- tantalum diselenide (P6₃/mmc), 2D form, 1 layer: optB88-vdW work function φ 5.54 eV [experiment: TaSe2 (P63/mmc): work function = 5.5 eV (film, 4 layers, in-situ ultraviolet photoemission)]
- Fe₃Co₂Ni (P3̄m1), (112̄0) face, 6.0 Å film: DFT-PBE work function φ 4.78 eV
- MgBrI, S substituting for I in a sheet, 1 in 12: DFT-PBEsol work function φ 6.15 eV
- B2 PdCu, (110) face, 6.4 Å film: DFT-PBE work function φ 5.02 eV
- CaMn₂Ge₂ (I4/mmm), (100) face, 7.9 Å film: DFT-PBEsol work function φ 4.03 eV
- W₃Re (R3̄m), (0001) face, 5.4 Å film: DFT-r2SCAN work function φ 4.34 eV
- NbWMo (P3m1), (112̄0) face, 9.0 Å film: DFT-r2SCAN work function φ 4.53 eV
- AgCu (P4/nmm), (110) face, 4.0 Å film: DFT-r2SCAN (remark: doubtful: the k-mesh, or the interpolation on it, may be too coarse) work function φ 4.57 eV
- chromium diantimonide (Pnnm), (010) face, 3.4 Å film: DFT-PBE (remark: not the ground state) work function φ 4.63 eV
- RuIr (R-3m), (10-11) surface, 9.4 Å film: DFT-PBE work function φ 5.09 eV
- ordered Sn₀.₂₅Ge₀.₇₅ (C2/m), (001) face, 14.3 Å film, hydrogen-capped: DFT-PBEsol work function φ 4.15 eV
- SrCo2As2 (I4/mmm), (101) surface, 7.4 Å film: DFT-PBEsol work function φ 4.06 eV